[LDA] B2 TiAu (Pm-3m), at 5 GPa: volume per atom = 15.8 Å^3/atom; vs observed: TiAu (Pm-3m) at ambient pressure: volume = 17.23 Å³/atom (diffraction)
[PBEsol] Lu2Cr2C3 (C2/m), (100) plane strained biaxially by +1.6%: volume per atom = 12.5 Å^3/atom
[EAM (force field)] Fe2NiAl3 (P4/mmm): volume per atom = 13.4 Å^3/atom
[r2SCAN] SrMg2Au2Pb2 (R-3m): volume per atom = 24.8 Å^3/atom
[rev-vdW-DF2] PN2Cl5 (P1): volume per atom = 26.1 Å^3/atom
[PET-OMat-S+D3(BJ) (machine-learned potential)] Cd3HgS3Te (P3m1), at 4 GPa: volume per atom = 25.8 Å^3/atom
[PET-MAD-S 1.6 (machine-learned potential)] KTlAu2I4 (I222), (010) plane strained biaxially by -3.6%: volume per atom = 37.4 Å^3/atom
[PBEsol] Y2AuCu (Pmc21): volume per atom = 22.1 Å^3/atom
[r2SCAN] Mo2WRu4Co (C2/m): volume per atom = 14.0 Å^3/atom
[PBEsol] chalcopyrite cadmium tin diphosphide: volume per atom = 24.9 Å^3/atom
[SevenNet-0 (machine-learned potential)] Cd2TaN3 (C2/m): volume per atom = 13.0 Å^3/atom
[PET-OMat-S (machine-learned potential)] Hg3S2Te (Cc), P1 ordering: volume per atom = 30.0 Å^3/atom